* TiSn2S4Se2 (space group C2/m): DFT-HSE06 calculated electronic band gap 0.80 eV
* Fe2Ni5Zn (space group I4/mmm): MACE-MPA-0 (machine-learned potential) heat of formation -0.10 eV atom⁻¹
* NiAs-type NbS (space group P63/mmc): DFT-PBEsol bulk modulus B 200 GPa
* zinc dichloride, ultrathin sheet, isotropic in-plane strain of -0.75%: DFT-PBEsol (remark: without LO-TO splitting) ω_max(Γ) 284 cm⁻¹
* WTi2Si3 (space group Amm2): PET-OMat-S (machine-learned potential) heat of formation -0.36 eV atom⁻¹
* Rh8Ge (space group I4/mmm), (110) plane strained biaxially by +1.5%: CHGNet 0.3.0 (machine-learned potential) strain-induced change in total energy 2.320 meV atom⁻¹, average in-plane normal stress (+ tensile, − compressive) 1.762 GPa
* WAs (space group Cmcm), (001) plane strained biaxially by -1.5%: PET-OMAD-S (machine-learned potential) strain-induced change in total energy 9.341 meV atom⁻¹, average in-plane normal stress (+ tensile, − compressive) -6.417 GPa
* TiSeTe (space group P21/m): HSE06+D3(BJ) calculated electronic band gap 0.00 eV
* C14H18Br2At2N2 (space group P-1), 1.5 GPa: DFT-PBEsol average volume per atom 11.1 A^3/atom
* YGe (space group F-43m): optB88-vdW calculated electronic band gap 0.00 eV; vs measured: YGe (Cmcm): band gap = 0 eV (metallic, no gap)
* LiIrS2 (space group P-3m1): DFT (LDA) bulk modulus B 85 GPa
* alpha-Fe2O3 (space group R-3c): DFT-HSE06 total magnetic moment per atom 2.00 Bohr magnetons per atom; vs measured: saturation moment per atom = 0.002 μB (α (hematite), in a saturating field, along perpendicular to [111], weak ferromagnetic moment of canted antiferromagnet)
* dithallium telluride (space group P-3m1), (0001) plane strained biaxially by +1.5%: DFT-r2SCAN strain-induced change in total energy 1.406 meV atom⁻¹, average in-plane normal stress (+ tensile, − compressive) 0.413 GPa
* CsMg4SbAs2 (space group P4/mmm): DFT-PBEsol (remark: doubtful) mean electronic dielectric constant ε_∞ 8.202, orientationally averaged refractive index in the long-wavelength limit 2.864
* hcp copper (space group P63/mmc), (0001) plane strained biaxially by +3%: DFT-r2SCAN (remark: without LO-TO splitting) ω_max(Γ) 255 cm⁻¹
* NbRh (space group Pmma): r2SCAN+SOC (remark: doubtful: it includes the strain energy of another functional's geometry) heat of formation -0.45 eV atom⁻¹
* lithium trisilicate (space group Pbcm): DFT-r2SCAN (remark: doubtful) m_h* (harmonic average over directions) 4.692 m0
* Cu3Ta13 (space group Amm2), on the lattice of Cu3Mo13: DFT-r2SCAN electronic DOS in a window of about ±0.4 eV centered on the Fermi energy 0.741 states/eV per atom
* NiCuAl2 (space group P4/mmm), (001) in-plane biaxial strain of +2%, no out-of-plane cell relaxation: LAK calculated electronic band gap 0.00 eV
* Ba2Sr4N3H3 (space group C2/m), +1.5% biaxial strain in the (010) plane: DFT-r2SCAN average volume per atom 21.2 A^3/atom
* magnesium germanium nitride (space group R-3m), +1% uniaxial deformation along [1-100]: DFT-PBEsol calculated electronic band gap 2.29 eV; vs measured: MgGeN2 (Pna21): band gap = 4.28 eV (film, optical transmittance)
* NaCl-type tin monoselenide, rock-salt (B1) input geometry: rev-vdW-DF2 average volume per atom 27.3 A^3/atom; vs measured: volume = 27.27 Å³/atom (diffraction)
* BWO (space group Aea2), (100) plane strained biaxially by +1%: MACE-MPA-0 (machine-learned potential) average volume per atom 14.8 A^3/atom; vs measured: unstrained Bi2WO6 (Pca21): volume = 13.55 Å³/atom (diffraction)
* Mg3Hg3S4Se2 (space group P3m1): DFT-PBEsol crystal density 5.282 g cm⁻³, average nearest-neighbor distance 2.520 Å, lattice parameter a 4.158 Å, lattice constant c 20.18 Å, average Hg-site bond length (4 nearest neighbors) 2.567 Å